compound & space group & case & functional & result & experiment \\
\hline
Al$_{6}$Zn$_{2}$Co & I4/mmm, #139 & - & r2SCAN & density 3.97 g/cm³; energy above competing phases 71 meV/atom; cohesive energy 3.35 eV/atom; states at Fermi level 0.35 per eV per atom & - \\
CdTe$_{3}$ & Im-3m, #229 & - & r2SCAN+rVV10 & spin polarisation of the current, negative for the minority spin 0.00 %; root-mean-square Fermi velocity 14.75 10⁵ m/s; lowest plasma frequency of any direction 7.90 eV; resistivity times mean free path 12.0 10⁻¹⁶ Ω m²; resistivity times mean free path, along the best axis 12.0 10⁻¹⁶ Ω m²; resistivity times mean free path, along the worst axis 12.0 10⁻¹⁶ Ω m² & - \\
BaCdGeS4 & Fdd2 & - & r2SCAN & electronic permittivity 4.83 & - \\
UNaF$_{4}$ & P3, #143 & - & r2SCAN+U & volume 13.8 Å³/atom & - \\
Sm2V2O7 & Fd-3m & - & r2SCAN+U & bulk modulus 208 GPa & - \\
GaZnDy & P6$_{3}$mc, #186 & - & r2SCAN & energy of formation -0.68 eV/atom & - \\
Li2ZnAl2(CN2)5 & C2221 & - & B3LYP & energy of formation -0.47 eV/atom & - \\
Nb4C3N & I4/mmm & - & r2SCAN & computed band gap 0.00 eV & - \\
Ga2Al2Sb3As & P-4m2 & - & r2SCANh, of the electrons alone, at long wavelengths & birefringence 0.017; refractive index 3.333 & - \\
Mg$_{4}$K$_{10}$Ge$_{4}$S$_{17}$ & P-4b2, #117 & - & HSE06 & computed band gap 3.08 eV & - \\
Al$_{4}$GaP$_{5}$ & Cmc2$_{1}$, #36 & - & HSE06 & net moment 0.00 μB/atom & - \\
AuCa$_{2}$O$_{3}$ & C2/m, #12 & - & HSE06 & computed least direct gap 2.36 eV; computed band gap with spin-orbit coupling 2.20 eV & - \\
Sn$_{4}$Ir$_{4}$Ta$_{3}$Hf & P-43m, #215 & - & linear response in r2SCAN & electron-phonon coupling λ in r2SCAN 0.43 & - \\
CdGeSb2Te4I2 & P-3m1 & - & r2SCAN & bulk modulus 18 GPa & - \\
Pb$_{5}$Te$_{2}$ & R-3m, #166 & - & r2SCAN & volume 35.9 Å³/atom & - \\
ZnCd$_{2}$BeAs$_{8}$ & P-1, #2 & (110)-oriented surface & r2SCAN+rVV10 & surface energy 0.52 J/m2 & - \\
MoTe2 & P63/mmc & - & HSE06+D3 & computed band gap 0.88 eV & band gap 1.0 eV (2H) \\
Rh$_{2}$LiAs & Fm-3m, #225 & - & a learned potential, on a structure that the potential relaxed and DFT didn't & volume by a learned potential, on a structure that it relaxed and DFT didn't 12.51 Å³ per atom; formation energy by a learned potential, on a structure that it relaxed and DFT didn't -0.582 eV per atom; energy above rivals by a learned potential, on a structure that it relaxed and DFT didn't -58 meV per atom & - \\
ScHgCsTe$_{3}$ & Cmcm, #63 & temperature: 300, bands: hse06, carriers: holes, doping: 19 & phonons at Γ and the response to a field (r2SCAN) & static permittivity, as AMSET was given it 25.4; polar phonon's effective energy 16 meV & - \\
ZnNiY$_{2}$ & Fm-3m, #225 & (331)-oriented surface, NSP calculation & r2SCAN & work function 3.28 eV & - \\
AlY$_{2}$Te$_{2}$I$_{5}$ & C2/m, #12 & - & r2SCAN0 & computed band gap 3.81 eV & - \\
La13Bi11O24Se12 & Amm2 & (611) surface & r2SCAN & surface energy 0.83 J/m2 & - \\
triclinic WO3 & P-1 & - & r2SCAN+U & volume 13.3 Å³/atom & volume 13.19 Å³/atom (diffraction) \\
Ba$_{2}$NaC$_{6}$S$_{2}$ & P-3m1, #164 & - & PBEsol & net moment 0.00 μB/atom & - \\